First-principles data

GGA-PBEsol gives PtNi3Ge2Si2 (space group Pm) (-0.5% uniaxial strain along [010]) a unit cell dimension a of 5.331 Å, a unit-cell parameter b of 3.425 Å, a length of lattice vector c of 11.62 Å, a crystal density of 8.967 g/cm3, an average nearest-neighbor distance of 2.329 Å and a shortest Ge nearest-neighbour distance of 2.305 Å.

revPBE+D3(BJ) predicts that Li4PCl (space group No. 166) has a m_e* of 0.37 m_e.

LDA gives CuPt-ordered Ga2AsSb (space group R3m) (-1% uniaxial strain along [1-100]) a DOS near E_F (about ±0.2 eV) of 0.021 states/eV per atom, an E(ε) − E(0) of 0.744 meV per atom and a uniaxial tensile stress (negative in compression) of -0.969 GPa.

LAK predicts that ordered AlAs0.5Sb0.5 (space group No. 160) (remark: doubtful: it includes the strain energy of another functional's geometry) has a ΔH_f of -0.4 eV atom⁻¹.

vdW-DF-cx gives cobalt zinc oxide (Co2ZnO3) (space group No. 12) (no spin) a V/N of 9 Å3/atom.

MACE-MPA-0 (machine-learned potential) gives Zn3GeO4 (space group No. 160) (remark: doubtful: it includes the strain energy of another functional's geometry) a ΔH_f of -1.4 eV atom⁻¹.

Experiment gives unstrained LiGaTe2 (I-42d) a highest zone-centre phonon of 340 cm⁻¹ (Raman and infrared spectra). r²SCAN gives lithium gallium telluride (LiGaTe2) (space group No. 160) (on the lattice of LiInTe2) (remark: without LO-TO splitting) a highest Γ-point phonon frequency of 325 cm⁻¹.

GGA-PBEsol predicts that GaY2BN4 (space group No. 6) has a crystal density of 5.572 g/cm3, an average nearest-neighbor distance of 1.817 Å, a unit cell dimension a of 4.881 Å, a unit-cell parameter b of 3.282 Å, a length of lattice vector c of 5.853 Å and a lattice parameter β (conventional cell) of 92.41 °.

GFN1-xTB (tight binding) predicts that ordered Sn0.125Si0.375Ge0.5 (space group No. 24) has a ΔE relative to the P-4m2 configuration of -13.38 meV per atom.

optB88-vdW predicts that barium lead sulfide (Ba3PbS4) (space group No. 221) has a minimum optical phonon frequency ω_min at the Γ point (imaginary modes negative) of -93.93 cm⁻¹.

GGA-PBE predicts that ordered In0.25Ga0.75N (space group No. 6) (-1% uniaxial strain along [010]) has a first-shell Ga bond distance (max.) of 2.018 Å and an avg. transverse strain ε_T of 0.241 %.

SCAN predicts that Ga2NP (space group No. 187) (on the lattice of Al2NP) (remark: doubtful) has a DOS near E_F (about ±0.2 eV) of 0.032 states/eV per atom.

GGA-PBEsol predicts that In2AlAs3 (space group I-4m2) (-1% uniaxial strain along [110]) has a calculated electronic band gap of 0.2 eV.

GGA-PBEsol predicts that yttrium scandium nitride (YSc2N3) (space group No. 71) (+1% uniaxial strain along [100], other dimensions held) (remark: without LO-TO splitting) has a highest Γ-point phonon frequency of 539 cm⁻¹.

LDA predicts that Ta2MoTiSi4 (space group Pmm2) (remark: doubtful: it includes the strain energy of another functional's geometry) has a ΔH_f of -0.4 eV atom⁻¹.

LDA+SOC predicts that ordered Si0.5Sn0.5 (space group No. 186) (remark: doubtful: it includes the strain energy of another functional's geometry) has a ΔH_f of 0.2 eV atom⁻¹.

GGA-PBE gives tantalum gallium boride (TaGaB4) (space group No. 47) a crystal density of 8.707 g/cm3, an average nearest-neighbor distance of 2.008 Å, a unit cell dimension a of 3.071 Å, a unit-cell parameter b of 3.331 Å, a length of lattice vector c of 5.480 Å and an average of the 12 shortest interatomic distances from the Ga site of 2.456 Å.

SCAN predicts that CaSO4 (space group No. 216) (at 1 GPa) (remark: doubtful: the differences between the cells may be largely numerical noise or rounding) has a harmonic mean of the directional hole effective masses of 3.935 m_e.

PET-OMat-S (machine-learned potential) gives wurtzite GaN (space group P63mc) (-1% uniaxial strain along [1-100]) a minimum optical phonon frequency ω_min at the Γ point (imaginary modes negative) of 143.2 cm⁻¹.

GGA-PBE gives In5Ga3O12 (space group P1) (+1% biaxial strain in the (001) plane) a first-shell In bond distance (max.) of 2.393 Å and a strain component in the direction normal to (001) of -1.084 %.

GGA-PBEsol gives iridium nickel silicide (Ir3NiSi4) (space group No. 6) a ΔH_f of -0.7 eV atom⁻¹.

GGA-PBEsol gives YSc2In2N5 (space group Immm) (+2% biaxial strain in the (100) plane) a unit cell dimension a of 3.255 Å, a unit-cell parameter b of 4.768 Å, a length of lattice vector c of 16.47 Å, a crystal density of 6.216 g/cm3, an average nearest-neighbor distance of 2.285 Å and a shortest N nearest-neighbour distance of 2.248 Å.

PBEsol+SOC predicts that ordered Sn0.5Ge0.25Si0.25 (space group No. 25) (+0.75% biaxial strain in the (001) plane) has a DOS near E_F (about ±0.2 eV) of 0.070 states/eV per atom.

GFN1-xTB (tight binding) predicts that SnSi5C4Ge2 (space group No. 156) (-1.5% biaxial strain in the (10-10) plane) has a V/N of 15 Å3/atom.

When SiO2 (P3121) is measured, the volume is 12.62 Å³/atom (diffraction). PET-OMat-S (machine-learned potential) predicts that fluorite SiO2 has a V/N of 8 Å3/atom.

GGA-PBE gives hafnium zirconium niobium nitride (Hf3ZrNb2N6) (space group No. 156) a ΔH_f of -1.5 eV atom⁻¹.

In experiments on unstrained PbS (galena, Fm-3m), the density is 7.597 g/cm³ (298 K). GGA-PBEsol predicts that galena (PbS) (space group Fm-3m) (+3% uniaxial strain along [110]) has a crystal density of 7.652 g/cm3, an average nearest-neighbor distance of 2.946 Å, a shortest Pb nearest-neighbour distance of 2.946 Å, a first-shell Pb bond distance (max.) of 2.970 Å and an avg. transverse strain ε_T of -0.949 %.

PBE+U predicts that cobalt technetium oxide (Co2Tc2O7) (space group No. 141) has a V/N of 11 Å3/atom.

r²SCAN gives the Ba-Au compound BaAu5 (space group No. 191) (+3% uniaxial strain along [1-100]) (remark: doubtful: the k-mesh, or the interpolation on it, may be too coarse) a DOS near E_F (about ±0.2 eV) of 0.431 states/eV per atom.

Measurements on MoSSe (Janus 1H monolayer, P3m1) find an optical gap of 1.75 eV (monolayer, 77 K, photoluminescence). GW (G0W0@PBE) gives MoSSe (space group P63mc) a calculated electronic band gap of 1.0 eV.

Experiment gives Sn (I41/amd) a volume of 27.05 Å³/atom (diffraction). MACE-MPA-0 (machine-learned potential) gives hexagonal diamond Sn a V/N of 36 Å3/atom.

PET-OMAD-S (machine-learned potential) predicts that sodium magnesium arsenide (NaMgAs) (space group No. 129) (-2.25% biaxial strain in the (001) plane, other dimensions held) has an E(ε) − E(0) of 6.504 meV per atom and an average in-plane stress (tensile positive) of -2.108 GPa.